Computed values

Cu$_{3}$LiO$_{4}$ (Pm-3n, cubic) (compare: mixture) was studied in RPBE, where its volume in RPBE equals 10.22 Å³ per atom, its formation energy in RPBE equals -0.685 eV per atom and its largest moment on an atom in RPBE equals 0.00 μB.
Within RPBE, Ba$_{2}$BiNdO$_{6}$ (P2$_{1}$/c, monoclinic) (compare: mixture) (remark: 4f levels left out) is found to have a volume in RPBE of 17.63 Å³ per atom and a formation energy in RPBE of -2.174 eV per atom.
Al$_{5}$C$_{3}$N (P6$_{3}$mc, hexagonal) (compare: mixture) was studied in RPBE, where its volume in RPBE equals 11.71 Å³ per atom and its formation energy in RPBE equals -0.273 eV per atom. In the lab, it shows a volume of 11.22 Å³/atom (diffraction).
Within RPBE, BaMo$_{3}$N$_{2}$O$_{3}$ (P-4m2, tetragonal) (compare: mixture) is found to have a volume in RPBE of 12.87 Å³ per atom, a formation energy in RPBE of -1.303 eV per atom and a largest moment on an atom in RPBE of 0.41 μB.
Al$_{3}$Co$_{4}$Zn (Im-3m, cubic) (compare: mixture) was studied in RPBE, where its volume in RPBE equals 11.94 Å³ per atom and its formation energy in RPBE equals -0.411 eV per atom.
Within RPBE, Ba2SrV2O8 (R-3m) (compare: mixture) is found to have a volume in RPBE of 16.59 Å³ per atom and a formation energy in RPBE of -2.738 eV per atom.
Within RPBE, AlC$_{2}$LiO$_{6}$ (R-3, rhombohedral) (compare: mixture) is found to have a volume in RPBE of 9.54 Å³ per atom and a formation energy in RPBE of -1.776 eV per atom.
Within RPBE, NaOs2P2 (I4/mmm) (compare: mixture) is found to have a volume in RPBE of 16.59 Å³ per atom and a formation energy in RPBE of -0.305 eV per atom.
Within RPBE, HfIrSi (P-62m, hexagonal) (compare: structure) is found to have a volume in RPBE of 16.14 Å³ per atom and a formation energy in RPBE of -1.025 eV per atom.
Cu$_{2}$Mo$_{3}$Nb$_{7}$Ti$_{6}$ (P4mm, tetragonal) (compare: mixture) was studied in RPBE, where its volume in RPBE equals 16.98 Å³ per atom and its formation energy in RPBE equals -0.046 eV per atom.
Sr(OH)$_{2}$·H$_{2}$O (Pm, monoclinic) (compare: structure) was studied in RPBE, where its volume in RPBE equals 11.28 Å³ per atom and its formation energy in RPBE equals -1.401 eV per atom. In experiments on Sr(OH)2(H2O) (Pmc21), the formation enthalpy is -302.3 kcal/mol (298 K).
CaCuAs (P63/mmc) (compare: mixture) was studied in RPBE, where its volume in RPBE equals 21.08 Å³ per atom and its formation energy in RPBE equals -0.771 eV per atom.
Within RPBE, F$_{2}$Pb (P4/nmm, tetragonal) (compare: structure) is found to have a volume in RPBE of 17.45 Å³ per atom and a formation energy in RPBE of -2.230 eV per atom. Experimentally, F2Pb (Fm-3m) has a volume of 17.38 Å³/atom (diffraction). Experimentally, F2Pb (phase not stated) has a formation enthalpy of -663 kJ/mol, or -2.29 eV/atom (298 K).
Pb$_{2}$S$_{3}$ (Pnma, orthorhombic) (compare: mixture) was studied in RPBE, where its volume in RPBE equals 32.36 Å³ per atom and its formation energy in RPBE equals -0.168 eV per atom.
Within RPBE, Lu$_{6}$O$_{13}$Sr$_{4}$ (P2$_{1}$/m, monoclinic) (compare: mixture) is found to have a volume in RPBE of 15.11 Å³ per atom and a formation energy in RPBE of -3.048 eV per atom.
IOU (P4/nmm, tetragonal) (compare: mixture) was studied in RPBE, where its volume in RPBE equals 31.22 Å³ per atom, its formation energy in RPBE equals -1.939 eV per atom and its largest moment on an atom in RPBE equals 2.25 μB.
KNi$_{4}$Sb$_{2}$ (R-3m, rhombohedral) (compare: mixture) was studied in RPBE, where its volume in RPBE equals 20.42 Å³ per atom and its formation energy in RPBE equals -0.214 eV per atom.
Within RPBE, Cd(OH)Cl·4H$_{2}$O (P1, triclinic) (compare: mixture) is found to have a volume in RPBE of 13.45 Å³ per atom and a formation energy in RPBE of -0.937 eV per atom.
La$_{2}$S$_{2}$Se (P-3m1, trigonal) (compare: structure) was studied in RPBE, where its volume in RPBE equals 29.15 Å³ per atom and its formation energy in RPBE equals -2.093 eV per atom.
C$_{2}$TiV (I4$_{1}$/amd, tetragonal) (compare: mixture) was studied in RPBE, where its volume in RPBE equals 9.70 Å³ per atom and its formation energy in RPBE equals -0.583 eV per atom.
NbNiB (Cmcm) (compare: mixture) was studied in RPBE, where its volume in RPBE equals 11.46 Å³ per atom and its formation energy in RPBE equals -0.580 eV per atom. When NbNiB (Cmcm) is measured, the volume is 11.41 Å³/atom (diffraction).
Within RPBE, CoGeTa (Pnma, orthorhombic) (compare: structure) is found to have a volume in RPBE of 14.37 Å³ per atom and a formation energy in RPBE of -0.379 eV per atom.
Within RPBE, C$_{2}$CaN$_{2}$Pt (Amm2, orthorhombic) (compare: mixture) is found to have a volume in RPBE of 20.81 Å³ per atom and a formation energy in RPBE of -0.363 eV per atom.